crystal	space group	system	theory	cell volume per atom [Å³/atom]	experiment
Bi2Ba5O2	P4/mmm, No. 123	-	WC	33.4	-
Bi2S3 (bismuth sulfide)	R-3c, No. 167	uniaxial [0001] strain of -0.8%	SevenNet-0 (machine-learned potential)	28.1	unstrained Bi2S3 (Pnma): volume 25.11 Å³/atom (diffraction)
BaPdAlSi2	I4mm	-	mBEEF	20.5	-
Li2ZnGeSe4	Pc	-	optB88-vdW	23.9	volume 23.15 Å³/atom (296 K, diffraction)
Pd3CaGe	P4mm, No. 99	-	GGA-PBEsol	18.1	-
ScAs3Se6	R3m, No. 160	-	PET-OMat-S+D3(BJ) (machine-learned potential)	22.8	-
tetragonal antiperovskite Li2HOCl	-	-	optB88-vdW	11.5	-
WMgSrBaO6	F-43m, No. 216	pressure: 2.5 GPa	MS1	12.8	-
tetragonal barium peroxide	-	(110) plane strained biaxially by -3%	HSE	15.9	unstrained BaO2 (I4/mmm): volume 16.33 Å³/atom (diffraction)
CsRbSn2O3	R-3m	-2.4% biaxial strain in the (10-10) plane	GGA-PBEsol	23.5	-
In3Ni2	P-3m1, No. 164	uniaxial [11-20] strain of +0.8%	DFT-LDA	16.9	unstrained In3Ni2 (P-3m1): volume 17.65 Å³/atom (diffraction)
CoScSi	P4/nmm, No. 129	-	r²SCAN	15.1	-
Ca4PCl5	C2/m, No. 12	uniaxial [100] strain of +2%	r²SCAN	27.9	-
GaAlB2P4	Pm	-2.4% biaxial strain in the (100) plane	BLYP	16.2	-
cadmium germanium phosphide chalcopyrite	-	-	r²SCAN	22.5	volume 22.15 Å³/atom (diffraction)
NbTe (niobium monotelluride)	P-6m2, No. 187	-	GGA-PBEsol	21.0	-